Computed values

crystal  space group  method  computed E_gap [eV]  experiment
Y(SH)2I  P2_1/m  HSE06  3.12  -
C14H14CdN4S2  P21/c  HSE06  4.49  -
Fr3Rb2IO6  C2/m  HSE06  2.91  -
Rb2BaOs2O7  I4/mmm  HSE06  2.03  -
MgInSnBi  P4mm  r2SCAN+rVV10  0.00  -
KLiV2O6  C2/c  r2SCAN  3.38  -
AgBi3O6  Cmc2_1  HSE06  0.00  -
Fr2Cu3SnF12  R-3m  r2SCAN  1.25  -
RhPd6Pt12  R-3  r2SCAN  0.00  -
Ag2BiO3  Pnn2  r2SCAN  0.97  band gap 1.25 eV (orthorhombic Pnn2, ceramic, spectroscopic ellipsometry)
BaCo(SeO4)2  R-3  r2SCAN+U  3.33  -
Zn2Sn2Sb3As  C2  GW (G₀W₀@HSE06)  0.51  -